With v2-sregTM, we obtain for UAu2Si2 (I4/mmm, #139) a net magnetic moment μ of 0.00 Bohr magnetons per atom.

With PET-OMat-S (machine-learned potential), we obtain for KBe4As3 (P4/mmm) a heat of formation of -0.26 eV atom⁻¹.

Calculations on C7H5Cl2NO2 (P-1, #2) with r2SCAN+D3(BJ) yield a heat of formation of -0.24 eV atom⁻¹.

Measurements on unstrained GaAs (F-43m) find a volume of 22.59 Å³/atom (diffraction). With PET-OMAD-S (machine-learned potential), we obtain for wurtzite GaAs (under biaxial strain of -1.5% in the (11-20) plane) an atomic volume of 22.3 Å^3/atom.

Calculations on Au2NiSn (P4/mmm, #123) with r2SCAN yield a softest optical mode frequency at q = 0 (negative if unstable) of 13.16 1/cm.

With PBEsol, we obtain for Mg4ZnHgAs4 (P3m1, #156) (-1.5% [0001] uniaxial strain) a strong optical absorption onset E_onset at 10 μm⁻¹ of 1.374 eV, an optical reflectivity at a wavelength of 589 nm of 44.93 %, a refractive index at 589 nm of 4.566, an imaginary part of the refractive index at 589 nm of 1.478, a refractive index at 193 nm of 0.868 and an imaginary part of the refractive index at 193 nm of 2.412.

With r2SCAN, we obtain for CsGaTe2 (Ama2, #40) an average electron effective mass of 0.76 m0.

Calculations on Ge5C3 (P-4m2, #115) with TPSS yield a density of states within about 0.2 eV of the Fermi energy of 0.236 states/eV per atom.

With HSE06, we obtain for Cs2Ag2HfS4 (C222) (on the lattice of Cs2Na2HfS4) a computed bandgap energy of 2.71 eV.

In the lab, C5H3I2N (Fmm2) shows a = 6.804, b = 17.011, c = 6.196 Å (148 K, diffraction, on the paper's own axes). Calculations on C5H3I2N (Fmm2, #42) (-0.75% [100] uniaxial strain) with HSE06+D3 yield an a-axis length of 6.947 Å, a b-axis length of 17.28 Å, a length of lattice vector c of 6.223 Å, a mass density of 2.943 g/cm3, an average nearest-neighbor distance ⟨dNN⟩ of 1.332 Å and a shortest C–neighbor distance in the first coordination shell of 1.080 Å.

With PBEsol, we obtain for Sc2GeSe4 (C2/m) a directionally averaged hole effective mass (harmonic mean) of 0.501 m0.

Calculations on LiZrNiIn (P4222, #93) with HISS+SOC (remark: doubtful: it includes the strain energy of another functional's geometry) yield an energy relative to the ordered F-43m structure of 286.5 meV/atom.

Calculations on Ti2Pd2GaSb (Ama2, #40) with HSE06 yield an energy relative to the ordered I-42d structure of -2.177 meV/atom.

With HSE06, we obtain for Ge2Si7C (R3m, #160) a computed bandgap energy of 0.00 eV.

With PET-OMAD-S (machine-learned potential), we obtain for CaPd5AlGa (Cmcm) a polycrystalline transverse sound velocity of 2.399 km/s and an elastic Debye temperature θD of 321.2 K.

Calculations on InAl2P2As (P3m1, #156) with MVS yield a directionally averaged hole effective mass (harmonic mean) of 0.379 m0.

With MACE-MPA-0+D3(BJ) (machine-learned potential), we obtain for ordered W0.75Mo0.25S2 (Imm2, #44) an atomic volume of 18.0 Å^3/atom.

Calculations on CaLiGa3 (I-4m2, #119) with PET-MAD-S 1.6 (machine-learned potential) yield a K0 of 50 GPa.

With HSE06, we obtain for Sc2FeAl4Sn2 (I4/mmm) (remark: without LO-TO splitting) a top zone-centre optical mode of 419 1/cm.

With LDA, we obtain for ZrTiVN3 (P3m1, #156) a heat of formation of -2.09 eV atom⁻¹.

Calculations on TaSnS4 (P-6m2, #187) with rev-vdW-DF2 yield a softest optical mode frequency at q = 0 (negative if unstable) of -35.76 1/cm.

With PBEsol, we obtain for Fe3AlGe2 (P6/mmm, #191) (spin-polarized, FM) a density of states within about 0.4 eV of the Fermi energy of 0.654 states/eV per atom, a spin polarization around the Fermi energy of -54.38 % and a largest local spin magnetic moment μ_spin of 1.463 μB.

Calculations on Mg5Zn (Pmma, #51) with LDA yield a density of states within about 0.4 eV of the Fermi energy of 0.371 states/eV per atom.

With MACE-MPA-0 (machine-learned potential), we obtain for Ge4SnS4Te (R3m, #160) (remark: doubtful: it relaxed to a cell whose proportions differ from the given one's by over 8%) a heat of formation of -0.21 eV atom⁻¹.

With HSE06, we obtain for WMo2O8 (P-3m1, #164) (+3% equibiaxial strain in (001), other strain components zero) a density of states within about 0.4 eV of the Fermi energy of 0.214 states/eV per atom.

With MACE-MPA-0 (machine-learned potential), we obtain for V3InN (Cmcm, #63) (remark: without LO-TO splitting) a top zone-centre optical mode of 600 1/cm.

With HSE06, we obtain for SrPbTeO6 (P312, #149) (same cell size and shape as SrSnTeO6) a computed bandgap energy of 3.90 eV.

Calculations on MgZn3Hg2Te6 (C2, #5) (under biaxial strain of +1.6% in the (001) plane) with HSE06 yield an a-axis length of 6.405 Å, a b-axis length of 19.41 Å, a length of lattice vector c of 6.203 Å, a mass density of 5.976 g/cm3, an average nearest-neighbor distance ⟨dNN⟩ of 2.718 Å and a shortest Hg–neighbor distance in the first coordination shell of 2.835 Å.

Calculations on CrWF6 (R-3) with r2SCAN (remark: doubtful) yield an atomic volume of 12.8 Å^3/atom.

In experiments on Bi (R-3m) at ambient pressure, the volume is 35.38 Å³/atom (diffraction). Calculations on Bi (Pnma, #62) (P = 6 GPa) with PBEsol yield an atomic volume of 28.0 Å^3/atom.

Calculations on SiN (Pnnm) with GW (G0W0 from r2SCAN) yield a computed bandgap energy of 3.21 eV.

Calculations on cubic Mn3Ga (Fm-3m, #225) (P = 1.5 GPa) with LDA yield an atomic volume of 11.0 Å^3/atom.